First-principles data

compound & symmetry & method & volume per atom [A^3/atom] & measured \\
\hline
reidite (ZrSiO4) & I41/a & PBEsol & 9.8 & volume 9.81 Å³/atom (diffraction) \\